Q: What does r2SCAN+U give for Mo1 O2 Zn1 (No. 166)?
A: The theoretical band gap E<sub>g</sub> is 0.00 eV.

Q: What does HSE06+D3 give for Br32 Ga8 Ge3 Zr1 (No. 12)?
A: The theoretical band gap E<sub>g</sub> is 1.04 eV.

Task: estimate the r²SCAN result for Ge1 K1 S4 Tb1 (No. 4) (remark: 4f levels left out).
Answer: theoretical band gap E<sub>g</sub> 2.87 eV

Task: estimate the DD-RSH-CAM with spin-orbit coupling result for inverse spinel Zn<sub>2</sub>SnO<sub>4</sub> (No. 74).
Answer: theoretical band gap E<sub>g</sub> 4.34 eV

Task: estimate the HSE result for chalcopyrite AgAlTe<sub>2</sub>.
Answer: theoretical band gap E<sub>g</sub> 2.09 eV
Experiment gives AgAlTe2 (I-42d) a band gap of 2.27 eV (300 K, room-temperature measurement quoted from Tell et al.).

Task: estimate the HSE result for In1 Sc1 Te3 (No. 160).
Answer: theoretical band gap E<sub>g</sub> 0.97 eV

Task: estimate the HSE result for Sn(SCN)2 (P-1).
Answer: theoretical band gap E<sub>g</sub> 3.16 eV
Measurements on it find an optical gap of 3.37 eV (powder, diffuse reflectance).

Task: estimate the HSE result for C1 La16 O72 Si23 (No. 8).
Answer: theoretical band gap E<sub>g</sub> 5.78 eV

Task: estimate the r²SCAN result for Al15 Cu1 O32 Sn8 (No. 1).
Answer: theoretical band gap E<sub>g</sub> 0.80 eV

Q: What does HSE give for LaTa(PO4)2(SO4) (Cc)?
A: The theoretical band gap E<sub>g</sub> is 4.80 eV.

Task: estimate the HSE result for B1 Na1 S2 (No. 167).
Answer: theoretical band gap E<sub>g</sub> 3.42 eV

Task: estimate the r2SCAN+rVV10 result for Bi2 Mg1 O4 (No. 12).
Answer: theoretical band gap E<sub>g</sub> 2.48 eV